DFT results

Crystal; Space group; System; experiment; Theory; Computed energy band gap [eV]
Zr2TiHfO8; C2; -; -; DD-r2SCANH; 5.42
Sr2YTaO6; P21/c; at 8 GPa; Sr2YTaO6 (P21/c) at ambient pressure: optical gap = 4.7 eV (at room temperature, from the onset of optical absorption); DFT-LDA; 3.83
Pt4Pd2Ge3; Amm2; under uniaxial strain of +2% in the [010] direction; -; r2SCAN+rVV10; 0.00
ZrTeSe4; C2/m; (100) in-plane biaxial strain of -3%; -; PBE0-1/3; 1.87
Cr4LaSe8; R-3m; ferromagnetic (10-10) sheets with alternating magnetization; -; HSEsol; 0.00
AgNCO; P21/m; at 1.5 GPa; -; GW (G₀W₀@PBE); 4.86
KLi2AsI6; R-3; -; -; PBE0; 4.11
MgC2 (magnesium dicarbide); P42/mnm; +1.6% biaxial strain in (001), no Poisson relaxation; -; HSE06 hybrid DFT; 3.88